Simulation summary

Within mBJ, Ta$_{3}$Ba$_{4}$LiO$_{12}$ (space group No. 229) is found to have a median ħω of optical transitions of 9.624 eV.

Within SevenNet-0 (machine-learned potential), Hg$_{3}$BeTe$_{4}$ (space group No. 121) is found to have an isotropic shear modulus μ (Hill approximation) of 10.36 GPa, an E$_{VRH}$ of 28.30 GPa, an elastic stiffness coefficient c$_{11}$ of 44.87 GPa, an elastic stiffness coefficient c$_{12}$ of 31.55 GPa, an elastic stiffness coefficient c$_{13}$ of 30.52 GPa and an elastic stiffness coefficient c$_{33}$ of 40.99 GPa.

Cs₂ZnSi (space group Cmcm) (under biaxial strain of -3% in the (001) plane, other dimensions fixed) was studied in PBEsol+D3(BJ), where its calculated band gap equals 0.51 eV.

Within r2SCAN meta-GGA, Ag$_{3}$BrI$_{2}$ (space group No. 44) is found to have a CBM effective mass of 0.21 m0.

Within PET-OMat-S (machine-learned potential), ordered In$_{0.5}$Ga$_{0.5}$Bi (space group No. 25) (remark: doubtful: it relaxed to a cell whose proportions differ from the given one's by over 8%) is found to have a cell volume per atom of 28.7 Å3/atom.

Within r²SCAN+D3(BJ), scandium oxide chloride (space group No. 59) is found to have a cell volume per atom of 18.4 Å3/atom.

Within r2SCAN meta-GGA, silver orthoarsenate (space group No. 161) (+1% uniaxial strain along [11-20]) is found to have an energy difference ΔE with respect to the unstrained lattice of 0.102 meV per atom and a uniaxial stress (tension positive) of 0.283 GPa.

Within TASK, ordered YGa$_{0.5}$Al$_{0.5}$N$_{2}$ (space group No. 12) (+0.5% uniaxial strain along [010]) (remark: doubtful) is found to have a CBM effective mass of 0.38 m0.

Within rVV10, C$_{6}$H$_{4}$INO (space group No. 4) (remark: doubtful) is found to have a hole effective mass (harmonic mean over directions) of 3.567 m0.

La3TiO4Cl5 (space group Pnma) (-3% biaxial strain in the (100) plane) was studied in vdW-DF2, where its calculated direct gap E$_{g}$,dir equals 3.557 eV.

Within revPBE0, caesium lead bromide (space group No. 63) (+2% uniaxial strain along [100], other dimensions held) is found to have a calculated direct gap E$_{g}$,dir of 4.492 eV.

GeBi$_{2}$Sb$_{2}$Te$_{7}$ (space group No. 164) was studied in DFT-LDA (remark: doubtful: the gap is so narrow that the bands may be inverted), where its hole effective mass (harmonic mean over directions) equals 0.052 m0.

Within DFT-LDA, Li$_{2}$AuS$_{2}$ (space group No. 139) is found to have an electronic density of states near the Fermi level (within about 0.2 eV) of 0.374 states/eV per atom.

MoWY$_{2}$Si$_{2}$C (space group No. 8) (+1% uniaxial strain along [001]) was studied in SCAN, where its electronic density of states near the Fermi level (within about 0.2 eV) equals 0.240 states/eV per atom.

Within MACE-MPA-0 (machine-learned potential), MoFe$_{2}$ (space group No. 194) (-0.75% biaxial strain in the (11-20) plane) is found to have a cell volume per atom of 12.1 Å3/atom.

NiSbSe$_{4}$ (space group No. 12) was studied in rVV10, where its cell volume per atom equals 23.3 Å3/atom.

Within MACE-MPA-0 (machine-learned potential), GaCoRuZr (space group No. 216) is found to have an E$_{f}$ of -0.48 eV/atom.

ScLuSb (space group No. 139) was studied in r2SCAN meta-GGA, where its cell volume per atom equals 24.5 Å3/atom.

germanium(IV) selenide (space group No. 43) (+2.4% biaxial strain in the (100) plane, other dimensions held) was studied in r2SCAN meta-GGA, where its energy difference ΔE with respect to the unstrained lattice equals 3.360 meV per atom and its direction-averaged in-plane stress σ$_{ip}$ (positive for tension) equals 0.773 GPa.

BaSiSe$_{3}$ (space group No. 12) was studied in HSE06 hybrid DFT, where its CBM effective mass equals 0.70 m0.

CdZr3O (space group Cmcm) was studied in r2SCAN meta-GGA, where its crystal density equals 7.327 g/cm3, its average nearest-neighbor distance equals 2.421 Å, its length of lattice vector a equals 3.381 Å, its b-axis length equals 11.61 Å, its cell length c equals 9.285 Å and its Cd-site bond length averaged over the 11 nearest neighbours equals 3.101 Å.

VW$_{2}$Se$_{4}$Te$_{2}$ (space group No. 156) (-3% biaxial strain in the (0001) plane) was studied in r²SCAN+D3(BJ), where its electronic density of states near the Fermi level (within about 0.2 eV) equals 0.181 states/eV per atom, its spin polarization near E$_{F}$ equals -90.91 % and its maximum atom-resolved spin moment equals 1.003 μ_B.

Sn$_{2}$Sb$_{2}$O$_{7}$ (space group No. 12) was studied in DFT-LDA, where its E$_{f}$ equals -1.51 eV/atom.

Within HSE06 hybrid DFT, TaTiLuO$_{6}$ (space group No. 163) (on the lattice of LaTiTaO6) is found to have an average nearest-neighbor distance of 2.035 Å and a Lu-site bond length averaged over the 6 nearest neighbours of 2.389 Å.

SnY$_{4}$SbS$_{2}$ (space group No. 10) was studied in HSE03, where its electronic density of states near the Fermi level (within about 0.2 eV) equals 0.304 states/eV per atom.

TiZr$_{2}$S$_{4}$Se$_{2}$ (space group No. 156) (+1% uniaxial strain along [11-20]) was studied in HSE06+D3, where its length of lattice vector a equals 3.622 Å, its cell length c equals 18.13 Å, its crystal density equals 4.139 g/cm3, its average nearest-neighbor distance equals 2.537 Å, its shortest Se nearest-neighbour distance equals 2.659 Å and its maximum first-shell bond length around selenium equals 2.671 Å.

Ge (space group R-3m) was studied in GFN1-xTB (tight binding), where its cell volume per atom equals 19.8 Å3/atom. As measured, Ge (Fd-3m) has a volume of 22.63 Å³/atom (298 K, diffraction).

Within MACE-MPA-0 (machine-learned potential), Al$_{2}$PtNiCo$_{3}$Ti$_{3}$ (space group No. 8) (-3.6% uniaxial strain along [010]) is found to have an energy difference ΔE with respect to the unstrained lattice of 5.073 meV per atom and a uniaxial stress (tension positive) of -2.796 GPa.

CrLiKO$_{4}$ (space group No. 82) was studied in PET-MAD-S 1.6 (machine-learned potential), where its min. optical phonon freq. at Γ (imag. as negative) equals 27.75 cm-1.

Within r2SCAN meta-GGA, ordered Hf$_{3}$Al$_{0.5}$Ga$_{0.5}$N (space group No. 38) (-0.8% uniaxial strain along [001]) is found to have an electronic density of states near the Fermi level (within about 0.2 eV) of 0.447 states/eV per atom, an energy difference ΔE with respect to the unstrained lattice of 0.673 meV per atom and a uniaxial stress (tension positive) of -1.597 GPa.

Within SOGGA11, Mo3WO12 (space group Cm) (+3% biaxial strain in the (001) plane) (remark: doubtful) is found to have a hole effective mass (harmonic mean over directions) of 2.620 m0.

Within PET-OMAD-S (machine-learned potential), AlIn$_{6}$Sb$_{7}$ (space group No. 160) (+2% uniaxial strain along [0001]) is found to have an energy difference ΔE with respect to the unstrained lattice of 2.872 meV per atom and a uniaxial stress (tension positive) of 1.358 GPa.